Calculated properties

## orthorhombic VZr3C4 [No. 65]
GGA-PBEsol results
Debye temperature ΘD from the average sound velocity: 749.5 K

## monoclinic Ti6Zr3CN2 [No. 12], +2.4% biaxial strain in the (001) plane, other dimensions held
TM results
N(E) within ~0.4 eV of EF: 0.734 states/eV per atom
E_strain: 17.14 meV per atom
mean biaxial stress (tension positive): 7.458 GPa

## SnGe3O4 [P1], +0.75% biaxial strain in the (001) plane
rVV10 results
remark: without LO-TO splitting
highest Γ-point phonon frequency: 531 1/cm

## hexagonal InYO3 [No. 194], on the lattice of LaInO3
B1WC results
calculated VBM–CBM gap: 3.0 eV
experimental value: unstrained InYO3 (P63cm): band gap 3.8 eV (powder, diffuse reflectance edge)

## trigonal Ca2SrO3 [No. 164]
r2SCAN+rVV10 results
harmonic mean of the directional hole effective masses: 0.877 m_e

## SrPbMo2O8 [I-4]
GGA-PBEsol results
orientationally averaged electronic relative permittivity εr,∞: 4.589
κl,avg (300 K): 1.598 W/mK
lattice thermal conductivity perpendicular to the c axis at 300 K: 1.666 W/mK
c-axis lattice thermal conductivity at 300 K: 1.462 W/mK
isotopically pure lattice thermal conductivity κ_pure at 300 K, averaged over x, y and z: 1.603 W/mK
static refractive index n(0) averaged over directions: 2.142

## β-Sn [I41/amd], +2.4% biaxial strain in the (100) plane, other dimensions held
GGA-PBEsol results
electron-phonon interaction constant lambda: 0.993
mean free path of electrons at 300 K: 6.923 nm
experimental value: unstrained Sn (I41/amd): electron–phonon coupling constant 0.71 (point-contact (transport-like) lambda, free-electron model, point-contact spectroscopy)

## orthorhombic NiGe [Pnma], +3% uniaxial strain along [010]
GGA-PBEsol results
V/N: 13 Å3/atom
experimental value: unstrained NiGe (Pnma): volume 13.40 Å³/atom (diffraction)